Calculated properties

When a cubic SrO(100)/orthorhombic SrBi2Ta2O9(100) heterostructure is calculated with r2SCAN+rVV10 with HSE06 band edges, the valence offset (film less substrate) is 0.793 eV and the conduction offset (film less substrate) is 1.83 eV.
When P63/mmc V2AlC(0001) on P63/mmc K3Sb(0001) is calculated with r2SCAN+rVV10, the shortest distance across is 3.00 Å and the interface dipole is 2.98 eV.
We ran r2SCAN+rVV10 on the cubic ScSe(100)/cubic NdHg(110) interface, lattice match 4 and found that its work of separation is 1.24 J/m², its shortest distance across is 2.99 Å and its contact potential is -0.571 eV.
When a vertical PtTe2/PtS2 heterostructure of monolayers is calculated with r2SCAN+rVV10 with HSE06 band edges, the electron barrier from the lower sheet into the upper is 0.186 eV.
We ran r2SCAN+rVV10 on the cubic HfRu(100)/cubic BN(100) interface, lattice match 2 and found that its shortest distance across is 2.01 Å and its interface dipole is -2.88 eV.
When Pm-3m HoTl(100) on Fm-3m NaCl(100) is calculated with r2SCAN+rVV10, the shortest distance across is 2.75 Å and the interface dipole is 1.66 eV.
When Cu2S4SiSr (space group P3121) is calculated with r2SCAN, the calculated band gap is 2.4 eV. Measurements on it find a band gap of 3.04 eV (powder, 295 K, diffuse reflectance).
We ran a learned potential, on a structure that it relaxed and DFT didn't on rock-salt ZrN (space group Fm-3m) (partner: ZnO(10-10)) and found that its work of adhesion to ZnO(10−10) by a learned potential, on a structure that it relaxed and DFT didn't is 1.49 J/m², its wetting ratio with ZnO(10−10) by a learned potential, on a structure that it relaxed and DFT didn't is 0.39 and its energy of the interface with ZnO(10−10) by a learned potential, on a structure that it relaxed and DFT didn't is 1.66 J/m².